## GaBP2 in P-4m2, pressurized to 4.5 GPa
DFT (PBEsol) results
V/N: 14.9 Å3/atom

## sphalerite ZnTe
r²SCAN+rVV10 results
V/N: 28.2 Å3/atom
experimental value: volume = 28.22 Å³/atom (diffraction)

## RuCu2Al in Fm-3m
DFT (r2SCAN) results
ρ: 8.366 g cm⁻³
mean NN distance: 2.543 angstrom
a-axis length: 5.873 angstrom
average Ru-site bond length (8 nearest neighbors): 2.543 angstrom

## β-Sn in I41/amd, (001) biaxial strain, ε = +1.6%
DFT (r2SCAN) results
min. optical phonon freq. at Γ (imag. as negative): 44.85 1/cm

## ordered Hf0.75Zr0.25N in Pm-3m
DFT (PBEsol) results
B0: 286 GPa

## cubic BaF2 in Fm-3m, pressurized to 6 GPa
GW (G₀W₀@PBEsol) results
calculated VBM–CBM gap: 10.04 eV
experimental value: BaF2 (Fm-3m) at ambient pressure: band gap = 10.59 eV

## MgAl2O4 spinel, (001) biaxial strain, ε = -1.5%
DFT-LDA results
effective mass of electrons: 0.38 m₀

## ScAuO2 in P63/mmc
DFT (PBEsol) results
remark: doubtful
mean NN distance: 2.049 angstrom
lattice constant c: 12.10 angstrom
average Au-site bond length (2 nearest neighbors): 2.029 angstrom